Computed values

When BaPd(IO3)4 (P1) is measured, the band gap is 1.97 eV (UV-vis diffuse reflectance).
Q: What does G0W0 from r2SCAN, plus r2SCAN's shift by spin-orbit coupling give for BaPd(IO₃)₄ in P1 (on the r2SCAN structure)?
A: The calculated least direct gap is 4.11 eV.

In the lab, Ca12Al14O33 (I-43d) shows a band gap of 6.5 eV (undoped insulator, to cage conduction band).
Q: What does DD-RSH-CAM give for dodecacalcium hepta-aluminate in I-4 (on the r2SCAN structure)?
A: The calculated least direct gap is 5.17 eV.

Experimentally, K2Ce(PO4)2 (P21/c) has a band gap of 2.46 eV (optical absorption).
Q: What does HSE06 hybrid DFT give for K₂Ce(PO₄)₂ in I4₁/amd?
A: The calculated least direct gap is 3.27 eV.

Q: What does HSE06 hybrid DFT give for SrMgF4 in P21 (on the r2SCAN structure)?
A: The calculated least direct gap is 9.09 eV.

Q: What does HISS give for Mg3Sb2 in P-3m1 (on the r2SCAN+rVV10 structure)?
A: The calculated least direct gap is 2.10 eV.

Task: estimate the HSE06+D3 result for hexacarbonylchromium(0) in Pnma (remark: D3 may have made this false).
Answer: calculated least direct gap 4.81 eV

Q: What does PBE0 give for thenardite (disodium sulfate) in Fddd?
A: The calculated least direct gap is 7.79 eV.

Q: What does optB88-vdW give for RuIn₃ in P4₂/mnm?
A: The calculated least direct gap is 0.55 eV.